First-principles data

Compound & Space group & Case & expt. & Functional & Remark & Result \\
\hline
NiRhF₆ & R3̄ & using the GeRhF₆ cell parameters & - & DFT-HSE06 & - & largest spin moment on one atom 1.786 μB \\
La2CrAlO6 & P4/mmm & on the lattice of Ac2CrAlO6 & - & mTASK & - & largest spin moment on one atom 2.998 μB \\
MgMn₂Zn₃S₂Se₄ & Cm & using the MgZn₃Cd₂S₂Se₄ cell parameters & - & DFT-HSE06 & - & largest spin moment on one atom 4.510 μB \\
UCuAs₂ & P4/nmm & +1.5% equibiaxial strain in (001) & - & DFT (LDA) & doubtful: differences from other cells or methods may come from unequal k-meshes, smearings or other settings & largest spin moment on one atom 1.783 μB \\
MnGaSbS & R3m & - & - & DFT-HSE06 & not the ground state & largest spin moment on one atom 4.538 μB \\
CrSCl & P3m1 & external pressure of 6 GPa & - & DFT-HSE06 & - & largest spin moment on one atom 2.795 μB \\
Y₂MnS₄ & Cmc2₁ & magnetic moments reversed on every other (001) plane & - & TM & - & largest spin moment on one atom 4.278 μB \\
CmO₂ & Fm3̄m & - & - & PBEsol+SOC & - & largest spin moment on one atom 5.640 μB; largest orbital moment on one atom, in size 0.640 μB \\
PbMnWO₆ & P312 & two-up, two-down spin sequence & - & DFT-PBEsol & - & largest spin moment on one atom 2.678 μB; energy relative to the parallel start -4.812 meV per Mn atom \\
CuCoP₂O₇ & C2 & external pressure of 4 GPa & - & DFT-PBEsol & - & largest spin moment on one atom 2.781 μB \\
FeCo₄Pt & P6/mmm & - & - & DFT-HSE06 & - & largest spin moment on one atom 3.329 μB \\
CrMnF₆ & R3̄ & using the CrNiF₆ cell parameters & - & DFT-HSE06 & - & largest spin moment on one atom 3.715 μB \\
Na2MnSiSe4 & P-4 & - & - & mBEEF & - & largest spin moment on one atom 4.420 μB \\
CoFCl & P21/m & spins up-up-down-down & - & DFT (LDA) & - & largest spin moment on one atom 2.385 μB; energy relative to the parallel start 125.9 meV per Co atom \\
FeGaO4 & I41md & +1.6% biaxial strain in the (001) plane, other dimensions held & - & HSE12s & - & largest spin moment on one atom 3.326 μB \\
Ba₂LaRuO₆ & P1̄ & - & ordered moment 1.96 μB (powder, for Ru, neutron diffraction) & r²SCAN+rVV10 & - & largest spin moment on one atom 2.134 μB \\
Na2AuCoO4 & Pm & at 2 GPa & - & DD-r²SCANH & - & largest spin moment on one atom 1.829 μB \\
PrSCl & P4/nmm & +1.2% shear strain between [110] and [001] & - & PBEsol+SOC & - & largest spin moment on one atom 1.881 μB; largest orbital moment on one atom, in size 1.523 μB \\
MnTe & P6₃/mmc & -2% equibiaxial strain in (0001) & unstrained MnTe (NiAs type, P63/mmc): ordered moment 5 μB (for Mn) & DFT-HSE06 & - & largest spin moment on one atom 4.291 μB \\
CdCrF₆ & R3̄ & using the CdMoF₆ cell parameters & - & DFT-HSE06 & - & largest spin moment on one atom 1.749 μB \\
VCdBr4 & C2/m & spins parallel & - & HSE06+D3(BJ) & - & largest spin moment on one atom 2.680 μB \\
Y₂MnZrS₆ & R3 & UUD spin structure & - & DFT-HSE06 & - & largest spin moment on one atom 4.444 μB; energy relative to the parallel start -4.168 meV per Mn atom \\
CuCrO2 & P63/mmc & spins up-down-up-down & CuCrO2 (R-3m): ordered moment 2.8 μB (for Cr, give or take 0.2, the largest moment of an elliptical helix, at 5 K, by neutron diffraction, on a single crystal) & DFT-PBEsol & - & largest spin moment on one atom 2.808 μB; energy relative to the parallel start -2.584 meV per Cr atom \\
Mn₂RuC₆As₆ & P3̄1m & - & - & DFT-PBEsol & not the ground state & largest spin moment on one atom 3.843 μB \\